CsMgCuSe2 in Cmme
functional: LDA
calculated direct band gap: 2.104 eV

Al2NiRu2Ti in Cmmm
functional: r²SCAN
average volume per atom: 13.2 Å3/atom

Hf4AsSnN2 in P-6m2
functional: GGA-PBEsol
average DOS within approximately ±0.2 eV of the Fermi level: 0.289 states/eV per atom
G_VRH: 96.01 GPa
E_VRH: 243.5 GPa
elastic tensor component C11: 272.1 GPa
elastic tensor component C12: 113.0 GPa
elastic tensor component C13: 126.0 GPa

ScYCSe in P-3m1
functional: vdW-DF
average DOS within approximately ±0.2 eV of the Fermi level: 0.053 states/eV per atom

TaZrSeTe3 in P3m1, +1% biaxial strain in the (0001) plane
functional: r²SCAN+D3(BJ)
average volume per atom: 27.9 Å3/atom

Ga4Cu2Sc in R-3m
functional: GGA-PBEsol
remark: without LO-TO splitting
highest-frequency Γ mode without LO–TO splitting: 267 cm⁻¹

CuBr3 in C2/m
functional: r²SCAN+D3(BJ)
calculated energy gap: 0.00 eV

Mn3Sc2HfGe3 in Amm2
functional: HSE12s
average volume per atom: 18.2 Å3/atom

W2SiP in P4mm
functional: HSE
average DOS within approximately ±0.2 eV of the Fermi level: 0.234 states/eV per atom
⟨vF⟩: 7.179 10⁵ m/s
G_VRH: 192.7 GPa
E_VRH: 464.6 GPa
elastic tensor component C11: 464.3 GPa
elastic tensor component C12: 179.6 GPa

ordered LaW2Si1.5Ge0.5C in I4mm
functional: r²SCAN
average volume per atom: 16.5 Å3/atom

Ni10MoV in P-1
functional: HSE
average volume per atom: 10.9 Å3/atom

IrTi in P4/mmm
functional: r²SCAN+rVV10
average DOS within approximately ±0.2 eV of the Fermi level: 0.873 states/eV per atom
⟨vF⟩: 4.546 10⁵ m/s
relative total energy (Cmmm phase taken as zero): 25.51 meV atom⁻¹

GdNaSe2 in R-3m, -2.4% biaxial strain in the (0001) plane, other dimensions held
functional: PBEsol0
calculated energy gap: 2.67 eV

Ag3ZnCa6Ba2 in I4mm
functional: HSE
formation energy per atom: -0.14 eV per atom

γ-MoC in P-6m2, +3% biaxial strain in the (10-10) plane, other dimensions held
functional: sX-LDA
average DOS within approximately ±0.2 eV of the Fermi level: 0.187 states/eV per atom
⟨vF⟩: 5.874 10⁵ m/s

ordered Ba2.5Sr0.5BPO3 in P-6m2
functional: HISS
remark: doubtful: it includes the strain energy of another functional's geometry
energy relative to the composition-weighted average of Sr3BPO3 and Ba3BPO3 in their P63/mmc forms: 0.262 meV atom⁻¹

AuRb2H5 in I4mm, +3.6% biaxial strain in the (001) plane
functional: PET-MAD-S 1.6+D3(BJ) (machine-learned potential)
remark: without LO-TO splitting
highest-frequency Γ mode without LO–TO splitting: 2104 cm⁻¹

Ni2SrSi2 in I4/mmm, -1.2% biaxial strain in the (001) plane
functional: r²SCAN
calculated energy gap: 0.00 eV

ZrSc2N3 in Immm, -1.5% uniaxial strain along [010]
functional: GGA-PBEsol
average DOS within approximately ±0.2 eV of the Fermi level: 0.183 states/eV per atom
strain energy: 3.901 meV atom⁻¹
uniaxial stress (+ tensile, − compressive): -7.546 GPa

Mg3BN3 in P4/mmm, +2% biaxial strain in the (001) plane
functional: PET-OMat-S (machine-learned potential)
average volume per atom: 11.2 Å3/atom
experimental value: unstrained Mg3BN3 (P63/mmc): volume 12.46 Å³/atom (diffraction)

GaAgSeTe in Cc, at 6 GPa
functional: r²SCAN
average volume per atom: 25.2 Å3/atom

Mo2PtS3Se3 in P3m1
functional: r²SCAN+rVV10
average DOS within approximately ±0.2 eV of the Fermi level: 0.248 states/eV per atom

V3Te in Pm-3m
functional: r²SCAN
average DOS within approximately ±0.2 eV of the Fermi level: 0.825 states/eV per atom
⟨vF⟩: 3.035 10⁵ m/s
direction-averaged Drude plasma frequency: 4.059 eV
direction-averaged ρλ: 10.40 10⁻¹⁶ Ω m²

RbFr2H3 in I4/mmm, -1% biaxial strain in the (100) plane
functional: r²SCAN
c-axis length: 18.81 angstrom
volumetric mass density: 4.679 g/cm3
average nearest-neighbor distance: 3.053 angstrom
shortest center-to-vertex distance in the Rb coordination polyhedron: 2.961 angstrom
maximum first-shell Rb–neighbour separation r_max: 3.176 angstrom
strain perpendicular to the (100) plane: 0.486 %